Calculated properties

[PBEsol] CuZnO2 (P3m1): formation energy = -0.96 eV/atom
[LDA] SnMoSSe3 (P3m1) (remark: doubtful: it relaxed to a cell whose proportions differ from the given one's by over 8%): volume = 21.1 Å³/atom
[PBEsol] Fe3TeO6 (R3): magnetic moment = 0.41 μB/atom
[SCAN] Fe2Pt3Ni3 (Pmm2), (001) biaxial strain, ε = +2.4%: magnetic moment = 1.29 μB/atom
[PBEsol] ScAlSi2O7 (C2): electron effective mass = 1.51 m_e
[LDA] In6GaAlN8 (P3m1), (0001) biaxial strain, ε = +3%: electron effective mass = 0.05 m_e
[MACE-MPA-0 (machine-learned potential)] Fe3Co4Ni2Si3 (P-3m1): lowest optical phonon at the zone centre (negative if imaginary) = 73.63 cm⁻¹
[AM05] Ag2Cu2PF (P4mm), under an applied pressure of 20 GPa: density of states within about 0.2 eV of the Fermi level = 0.243 states/eV per atom
[PBE+U] Ca4Ni6O13 (Fmm2): formation energy = -1.65 eV/atom
[PBEsol] Ni7AuIn4 (P2/m): calculated band gap = 0.00 eV
[GFN1-xTB (tight binding)] SiSn (R3m): volume = 27.1 Å³/atom
[PBEsol] Lu2ScAlO6 (I4/m), under an applied pressure of 9 GPa: volume = 10.4 Å³/atom
[PBEsol] Sc2MnSe4 (Fd-3m), -4.5% uniaxial strain along [001]: volume = 23.3 Å³/atom
[PBE] TiSTe, sheet (remark: doubtful): density of states within about 0.2 eV of the Fermi level = 0.359 states/eV per atom
[PBE] Ba2Ge (Pnma): volume = 39.9 Å³/atom [expt.: volume 38.42 Å³/atom (diffraction)]
[PBE+D3(BJ)] LiO8 (C2/m), +1% biaxial strain in the (001) plane: lattice constant a = 8.072 Å, lattice constant b = 6.042 Å, lattice constant c = 4.213 Å, density = 2.352 g/cm³, mean distance to the nearest neighbour = 1.346 Å, shortest distance from O to its first shell of neighbours = 1.244 Å
[LDA] epsilon-InSe: lowest optical phonon at the zone centre (negative if imaginary) = 23.99 cm⁻¹
[LDA] CoAuAg2 (Pmm2), ↑↓↑↓ spin stacking of (010) planes: density of states within about 0.4 eV of the Fermi level = 0.962 states/eV per atom, largest spin moment on one atom = 1.647 μB
[PBEsol] NbAs (I41md), +2.4% biaxial strain in the (001) plane, other dimensions held (remark: without LO-TO splitting): highest zone-center phonon = 248 cm-1 [expt.: unstrained NbAs (non-centrosymmetric body-centred tetragonal (NbAs type), I41md): highest zone-centre phonon 268.2 cm⁻¹ (single crystal, 300 K, polarized micro-Raman)]
[PBE] WS3 (P4/nmm): formation energy = -0.11 eV/atom
[PBEsol] In4BAs2Sb3 (R3m): density = 5.721 g/cm³, mean distance to the nearest neighbour = 2.569 Å, lattice constant a = 4.300 Å, lattice constant c = 53.58 Å, mean distance from the B site to its 4 nearest neighbours = 2.489 Å
[PET-OMat-S (machine-learned potential)] IrAgCu2 (P2/m): volume = 14.1 Å³/atom
[PET-OMat-S (machine-learned potential)] diamond cubic Si (Fd-3m): volume = 20.4 Å³/atom [expt.: volume 20.02 Å³/atom (diffraction)]
[PBE] In6TeSSe4, freestanding sheet, uniaxial strain of +3.2% in the sheet plane, transverse to the shortest primitive vector: energy relative to the unstrained cell = 4.536 meV/atom, uniaxial stress, positive in tension = 1.409 N/m
[SevenNet-l3i5 (machine-learned potential)] wurtzite HgTe (P6_3mc): elastic constant C44 = 10.22 GPa, Poisson's ratio (Hill average) = 0.346, longitudinal speed of sound in a polycrystal = 2.569 km/s, transverse speed of sound in a polycrystal = 1.245 km/s, elastic Debye temperature = 125.0 K [expt.: HgTe (F-43m): Poisson's ratio 0.344 (isotropic average of measured elastic constants), longitudinal speed of sound 2.76 km/s (298 K), Debye temperature 141.5 K]
[PBE] TlBiS2 (R-3m), lattice fixed to that of TlInS2: density of states within about 0.2 eV of the Fermi level = 0.044 states/eV per atom
[r²SCAN+D4] Al5P3As2 (R3m), lattice fixed to that of Ga5P3As2: calculated band gap = 1.67 eV
[HSE06@PBE] MgCdZnO3 (P3m1): calculated band gap = 2.72 eV
[PBE] ScInGa2O6 (Cm): volume = 12.4 Å³/atom
[PBEsol] Al2PbSnO6 (P4/mmm): density of states within about 0.2 eV of the Fermi level = 0.329 states/eV per atom
[HSE06] SnBiSbTe4, sheet (remark: doubtful: the step to a band edge, which was taken from another method's bands, may not hold here): electron affinity = 4.09 eV
[r2SCAN] NbN (Fm-3m): mean Fermi velocity = 9.082 10⁵ m/s